Simulation summary

We ran r2SCAN+rVV10 on C$_{18}$Ca$_{3}$F$_{2}$ (P3m1) and found that its density is 2.60 g/cm³, its energy above competing phases is 56 meV/atom, its cohesive energy is 6.97 eV/atom and its states at Fermi level is 0.17 per eV per atom.

When Cl$_{2}$O$_{10}$U (P-1) is calculated with r2SCAN+rVV10, the density is 4.29 g/cm³, the energy above competing phases is 122 meV/atom and the cohesive energy is 3.80 eV/atom.

When Fe$_{15}$GdInO$_{48}$Si$_{15}$ (P1) is calculated with r2SCAN+U, the density is 4.28 g/cm³ and the energy above competing phases is 21 meV/atom.

We ran r2SCAN+rVV10 on C$_{12}$Ga$_{2}$Li$_{5}$ (P-3m1) and found that its mean surface energy of the equilibrium shape is 0.61 J/m², its share of the equilibrium shape on its main form of face is 82 %, its flatness of the equilibrium shape is 8.36, its elongation of the equilibrium shape is 1 and its sphericity of the equilibrium shape is 0.48.

We ran HSE06 (on a learned potential's structures, which DFT didn't relax again where its forces were small, with any size correction from that potential's own relaxations, and in HSE06's lattice) on Ni$_{2}$O$_{4}$Si (Pnma) (ion: Cu, by: interstitial, directions: 1) and found that its migration barrier for interstitial Cu along the easiest path, by HSE06 is 0.96 eV.

We ran DFT-r2SCAN on the (101) surface of InCl (Cmcm) and found that its surface energy is 0.10 J/m2.

We ran DFT-r2SCAN on Cd$_{2}$F$_{5}$H$_{4}$N (Pnma) and found that its shear modulus is 23 GPa and its Young's modulus is 62 GPa.

We ran DFT (LDA) on AlGa$_{2}$Se$_{3}$ (P-31m) (compare: mixture) and found that its volume in LDA is 23.61 Å³ per atom and its formation energy in LDA is -0.581 eV per atom.

When O$_{4}$PTl$_{3}$ (P6$_{3}$) is calculated with r2SCAN+rVV10, the volume is 18.6 Å³/atom.

When AlB$_{3}$C$_{3}$N$_{2}$ (Aem2) is calculated with DFT-r2SCAN, the energy of formation is -0.40 eV/atom.

We ran DFT-r2SCAN on GePt$_{3}$ (Cmcm) and found that its shear modulus is 47 GPa and its Young's modulus is 132 GPa.

We ran r2SCAN+rVV10 on HfCl2 (R3m) and found that its volume is 20.7 Å³/atom.

We ran a calculation of Ce³⁺'s light (PBEsol ΔSCF and a learned potential's force constants) on Gd3Al4SiO11N (F222) (site: Gd5) and found that its width of each of Ce³⁺'s two emission bands at 300 K is 273 meV.

When Ge$_{2}$N$_{2}$Nb$_{3}$ (P-6m2) is calculated with DFT-r2SCAN, the volume is 13.5 Å³/atom.

When CuF$_{3}$ (Fd-3m) is calculated with DFT-r2SCAN, the bulk modulus is 62 GPa.

When AuLaPt$_{4}$ (F-43m) is calculated with DFT-r2SCAN, the shear modulus is 66 GPa and the Young's modulus is 175 GPa.